According to r²SCAN, Cu3Au5 (space group I4/mmm) (uniaxial strain ∥ [110]: -2.4%) has a volume of 15.6 Å³ per atom.
According to TPSS, ordered Ge0.625Si0.375 (space group P3m1) (1.5 GPa) has a volume of 21.8 Å³ per atom.
At the LDA level, CSi7 (space group P-43m) shows a volume of 16.7 Å³ per atom.
According to PBE+D3(BJ), SrZn2Sb2 (space group P-3m1) has a volume of 26.8 Å³ per atom. In the lab, it shows a volume of 27.06 Å³/atom (diffraction).